EV93 gives orthorhombic CBrN (Imm2) an electron band mass of 0.82 m0. PBE0 gives tetragonal AlNaMg2Se4 (I-42m) a calculated band gap Eg of 4.21 eV. MACE-MPA-0 (machine-learned potential) predicts that tetragonal SiZr3O8 (P-4m2) has an average volume per atom of 11.3 Å³ per atom. HSE06 hybrid DFT gives double perovskite WZnBa2O6 a calculated lowest direct band-gap energy E_dir of 4.146 eV. rSCAN predicts that TiNi2Pt (P4/mmm) (-1.5% biaxial strain in the (001) plane) has a mean carrier speed at the Fermi energy of 2.949 10⁵ m/s. DFT-LDA predicts that monoclinic MnO4 (P2/m) (NSP calculation) (remark: doubtful: it includes the strain energy of another functional's geometry) has an energy relative to the FM-initialized state of -101.0 meV per Mn atom. r2SCAN meta-GGA predicts that monoclinic Ir2Co3Si5 (C2/m) (+1.6% axial strain in the [100] direction) has an a-axis length of 13.27 Å, a b-axis lattice constant of 3.584 Å, a c lattice constant of 5.319 Å, a ρ of 9.742 g cm⁻³, an average nearest-neighbor distance of 2.315 Å and a distance from iridium to the closest atom in its first coordination shell of 2.388 Å. rVV10 gives SnSSe (Pccm) a relative energy taking the Ima2 atomic ordering with 71% unlike-species pairs as zero of 1.220 meV atom⁻¹. r²SCAN+rVV10 gives triclinic C34H44 (P-1) (at 4.5 GPa) an electron band mass of 1.86 m0. PET-MAD-S 1.6 (machine-learned potential) predicts that post-aragonite CaCO3 (at 8 GPa) has an average volume per atom of 9.7 Å³ per atom. In experiments on CaCO3 (R-3c) at ambient pressure, the volume is 12.26 Å³/atom (diffraction). HSE06+D3(BJ) predicts that monoclinic Mo3SSe5 (Cm) has a calculated lowest direct band-gap energy E_dir of 1.934 eV. DFT (PBEsol) gives PtNiPb2O6 (R3) (remark: doubtful) an E_f of -0.84 eV/atom.